DFT results

Compound & Symmetry & Case & measured & Theory & Calculated bandgap [eV] \\
\hline
Ag$_2$CdSiS$_3$Se & No. 8 & (010) slab, film 11.7 angstroms in thickness & - & HSE06 & 2.32 \\
AuCu$_3$In & No. 74 & (001) slab, film 19.1 angstroms in thickness & - & HSE06 & 0.00 \\
FePd$_5$ & - & (010)-oriented film, approx. thickness 11 Å, Ni instead of the outermost Pd & - & HSE03 & 0.00 \\
HfZr$_3$NbN$_5$ & No. 107 & (110) slab, film 6.8 angstroms in thickness & - & r2SCAN+D3(BJ) & 0.00 \\
Ti$_3$MoC$_3$N & No. 160 & (11$\bar{2}$0) slab, film 6.0 angstroms in thickness & - & HSE06 & 0.00 \\
Mg3SSe2 & Immm & (100) surface, 3.8 Å film & - & HSE06 & 3.02 \\
IrZn$_8$ & No. 139 & (100) slab, film 12.2 angstroms in thickness & - & r²SCAN & 0.00 \\
SrZnGe & No. 187 & - & - & HSE06 & 0.00 \\
SrCaAg & C2/m & (110) surface, 8.1 Å film & - & HISS & 0.00 \\
SrAg$_2$SbAs & No. 129 & (100) slab, film 11.5 angstroms in thickness & - & HISS & 0.00 \\
Mg$_2$LaZn$_2$ & - & (100)-oriented film, ~9 Å thick, indexed on the ordered crystal's axes, outermost La replaced by Ce & - & HSE06 & 0.00 \\
Ga$_5$As$_4$Sb & No. 82 & - & - & sX-LDA & 0.90 \\
CdSiP$_2$ & No. 122 & (110) slab, film 10.0 angstroms in thickness & bulk CdSiP2 (I-42d): band gap = 2.2 eV & HISS+SOC & 2.01 \\
Pb7S5Se2 & P-1 & (010) surface, 8.5 Å film & - & HSE06 & 1.08 \\
Sn$_3$S$_4$Se$_2$ & No. 146 & free-standing 2D crystal, 3-layer slab & - & HSE06+D3 & 1.73 \\
B2 GdCu & - & (110) slab, film 9.7 angstroms in thickness & - & HSE06 & 0.00 \\